Simulation summary

Q: What does DFT-HSE06 give for KLaSiSe4 (P21)?
A: The calculated minimum direct band gap is 3.14 eV and the calculated band gap with SOC is 2.94 eV.

Task: estimate the DFT-HSE06 result for ScBiO$_{4}$ (I4$_{1}$md, no. 109).
Answer: calculated minimum direct band gap 1.36 eV and calculated band gap with SOC 1.39 eV

Q: What does DFT-HSE06 give for MgAl(HAsO4)(AsO4)·2H2O (P21)?
A: The calculated minimum direct band gap is 5.78 eV.

Q: What does DFT-HSE06 give for IrSc$_{6}$O$_{12}$ (R$\bar{3}$, no. 148)?
A: The calculated minimum direct band gap is 2.30 eV and the calculated band gap with SOC is 1.91 eV.

Task: estimate the DFT-HSE06 result for Pd$_{3}$K$_{2}$S$_{4}$ (Fddd, no. 70).
Answer: calculated minimum direct band gap 2.30 eV and calculated band gap with SOC 2.20 eV

Task: estimate the DFT-HSE06 result for SnCdAg$_{2}$SeS$_{3}$ (Cm, no. 8).
Answer: calculated minimum direct band gap 1.13 eV

Task: estimate the DFT-HSE06 result for BiLaOSe$_{2}$ (P4/nmm, no. 129).
Answer: calculated minimum direct band gap 1.07 eV and calculated band gap with SOC 0.48 eV

Q: What does DFT-HSE06 give for 3R-copper indium oxide?
A: The calculated minimum direct band gap is 2.65 eV, the calculated band gap with SOC is 1.70 eV, the density ρ is 6.37 g/cm³ and the energy above the lowest-energy combination of other phases is -9 meV per atom.

Task: estimate the DFT-HSE06 result for K6BeO4 (P63mc).
Answer: calculated minimum direct band gap 2.76 eV

Task: estimate the DFT-HSE06 result for Sn$_{3}$Bi$_{2}$Se$_{6}$ (R$\bar{3}$m, no. 166).
Answer: calculated minimum direct band gap 0.54 eV and calculated band gap with SOC 0.16 eV

Q: What does DFT-HSE06 give for Bi2Sb2Te3Se3 (R3m)?
A: The calculated minimum direct band gap is 0.54 eV and the calculated band gap with SOC is 0.06 eV.

Q: What does DFT-HSE06 give for low-temperature orthorhombic NiLa$_{2}$O$_{4}$?
A: The calculated minimum direct band gap is 4.11 eV, the density ρ is 7.01 g/cm³ and the energy above the lowest-energy combination of other phases is 27 meV per atom.
Experiment gives NiLa2O4 (Fmmm) a density of 7.02 g/cm³ (powder, 298 K, from literature cell parameters, X-ray density).

Task: estimate the DFT-HSE06 result for hexagonal Al$_{4}$SiC$_{4}$.
Answer: calculated minimum direct band gap 2.23 eV
Measurements on it find a smallest direct gap of 3.2 eV (hexagonal wurtzite-type Al4SiC4, phase modulated spectroscopic ellipsometry).

Q: What does DFT-HSE06 give for Tl$_{2}$Hg$_{6}$Te (C2/c, no. 15)?
A: The calculated minimum direct band gap is 0.21 eV and the calculated band gap with SOC is 0.00 eV.

Q: What does DFT-HSE06 give for rhombohedral magnesium manganese tungsten oxide (Mg2MnWO6) (R3)?
A: The calculated minimum direct band gap is 3.12 eV.

Q: What does DFT-HSE06 give for MgGd$_{2}$O$_{4}$ (Pnma, no. 62)?
A: The calculated minimum direct band gap is 4.59 eV.

Task: estimate the r²SCAN+rVV10 result for GaAg$_{2}$BSe$_{4}$ (P1, no. 1) (without spin polarization).
Answer: calculated minimum direct band gap 1.49 eV

Q: What does DFT-HSE06 give for ZnSc2Se4 (Fd-3m)?
A: The calculated minimum direct band gap is 0.99 eV.
Experiment gives it a band gap of 1.35 eV (powder, diffuse reflectance).

Task: estimate the DFT-HSE06 result for Ruddlesden–Popper Zr$_{2}$Ba$_{3}$O$_{7}$.
Answer: calculated minimum direct band gap 4.86 eV

Q: What does DFT-HSE06 give for BaSCNCl (P2$_{1}$/m, no. 11)?
A: The calculated minimum direct band gap is 5.40 eV, the calculated band gap with SOC is 5.34 eV, the density ρ is 3.20 g/cm³ and the energy above the lowest-energy combination of other phases is 124 meV per atom.

Task: estimate the DFT-HSE06 result for Ba3ZnO4 (Pnma).
Answer: calculated minimum direct band gap 4.42 eV and calculated band gap with SOC 4.42 eV

Q: What does DFT-HSE06 give for YPaO4 (I41/amd)?
A: The calculated minimum direct band gap is 4.70 eV and the calculated band gap with SOC is 4.47 eV.

Q: What does DFT-HSE06 give for Cu2GeTeSe2 (Imm2)?
A: The calculated minimum direct band gap is 0.57 eV and the calculated band gap with SOC is 0.40 eV.

Task: estimate the r²SCAN0 result for BaMg$_{2}$P$_{2}$O$_{8}$ (P2$_{1}$/c, no. 14) (without spin polarization).
Answer: calculated minimum direct band gap 7.87 eV and density ρ 3.39 g/cm³

Q: What does HSE06+D3 give for ZnCuAgGeTe$_{4}$ (I$\bar{4}$, no. 82)?
A: The calculated minimum direct band gap is 0.53 eV, the calculated band gap with SOC is 0.27 eV, the density ρ is 6.18 g/cm³ and the energy above the lowest-energy combination of other phases is 30 meV per atom.

Q: What does DFT-HSE06 give for Bi2GeTe4 (R-3m)?
A: The calculated minimum direct band gap is 0.83 eV and the calculated band gap with SOC is 0.07 eV.
As measured, it has a band gap of 0.2 eV (0 K) and a band gap of 0.18 eV.

Q: What does DFT-HSE06 give for VLi$_{7}$As$_{4}$ (C2/c, no. 15)?
A: The calculated minimum direct band gap is 1.82 eV and the calculated band gap with SOC is 1.67 eV.

Task: estimate the DFT-HSE06 result for GaNaGeS$_{4}$ (I$\bar{4}$, no. 82).
Answer: calculated minimum direct band gap 3.94 eV and calculated band gap with SOC 3.93 eV

Q: What does DFT-HSE06 give for K$_{2}$GeBr$_{4}$Cl$_{2}$ (I4/mmm, no. 139)?
A: The calculated minimum direct band gap is 1.83 eV and the calculated band gap with SOC is 1.78 eV.

Task: estimate the DFT-HSE06 result for chalcopyrite-type BeSiP$_{2}$.
Answer: calculated minimum direct band gap 1.85 eV

Q: What does DFT-HSE06 give for holmium oxide (Ho$_{2}$O$_{3}$) (C2/m, no. 12) (remark: 4f levels left out)?
A: The calculated minimum direct band gap is 5.84 eV and the calculated band gap with SOC is 5.61 eV.
As measured, Ho2O3 (Ia-3) has a band gap of 5.42 eV.

Task: estimate the DFT-HSE06 result for double perovskite DyBa$_{2}$SbO$_{6}$ (remark: 4f levels left out).
Answer: calculated minimum direct band gap 5.61 eV
Experimentally, it has a band gap of 4.52 eV (UV-Vis reflectance).